First-principles data

MgAs2TiS6 [R3] | PET-OMat-S (machine-learned potential) | bulk modulus K 26 GPa
ZrMoN2 [P3m1] | r2SCAN | cell volume per atom 11.1 Å^3/atom
ZrPtNi2Si4 [Pm] | rSCAN | calculated electronic band gap 0.00 eV
K2NbVO6 [P4/mmm] | r2SCAN | largest local spin magnetic moment μ_spin 0.000 μ_B
ZrWMo2Se2Te6 [Pm], at 4 GPa | r2SCAN+rVV10 | electronic density of states near the Fermi level (within about 0.4 eV) 0.356 states/eV per atom
Sr2Pb2O3S [Fmm2] | rev-vdW-DF2 | cell length a 7.689 angstrom | b-axis length 10.51 angstrom | lattice constant c 8.387 angstrom | crystal density 6.566 g/cc | mean nearest-neighbor separation 2.462 angstrom | shortest S nearest-neighbour distance 2.829 angstrom
CdSiAs2 [P3m1], at 2 GPa | PBE+D3 | cell volume per atom 23.9 Å^3/atom
Ta3TiB4 [Pm-3m] | PBE | electronic density of states near the Fermi level (within about 0.2 eV) 0.235 states/eV per atom
WMoSe4 [Pmmn], -1% uniaxial strain along [010] | HSE06+D3(BJ)-ATM | calculated minimum vertical band gap 1.584 eV [experimental value: unstrained WMoSe4 (alloy, P63/mmc): smallest direct gap 1.56 eV (optical absorption at room temperature)]
Ga4Se3S [P3m1], -2% biaxial strain parallel to (0001) | PET-OMat-S+D3(BJ) (machine-learned potential) | cell volume per atom 22.9 Å^3/atom
CdS [Cmc21] | PBEsol (remark: doubtful) | formation energy per atom -0.62 eV per atom [experimental value: CdS (hexagonal, P63mc): formation enthalpy -161.9 kJ/mol, or -0.839 eV/atom]
BiTaC2 [R3m] | MACE-MPA-0+D3(BJ) (machine-learned potential) (remark: doubtful: it relaxed to a cell whose proportions differ from the given one's by over 8%) | C11 176.2 GPa | C12 101.9 GPa | C13 84.83 GPa | C33 187.3 GPa | C44 -9.79 GPa
SnPtS2Se2, 2D slab, biaxial in-plane strain ε = +1.2% | PBE | calculated electronic band gap 0.97 eV
GaAs, 2D slab | GFN1-xTB (tight binding) | lowest optical-branch frequency at the BZ center (negative for an imaginary mode) -64.65 1/cm
BaReO3 [P63mc], -2% biaxial strain parallel to (0001) | PET-OMAD-S (machine-learned potential) | cell volume per atom 14.6 Å^3/atom
Pb2ZrTiO6 [R3m] | PBE | formation energy per atom -2.37 eV per atom